[r2SCAN] CsCl-type RhIn [Pm-3m]: cell volume per atom = 16.4 Å³/atom [measured: volume = 16.32 Å³/atom (diffraction)]
[PBEsol] diamond cubic Si [Fd-3m], at 8 GPa: calculated lowest direct band-gap energy E_dir = 2.547 eV [measured: Si (Fd-3m) at ambient pressure: smallest direct gap = 3.4 eV (300 K)]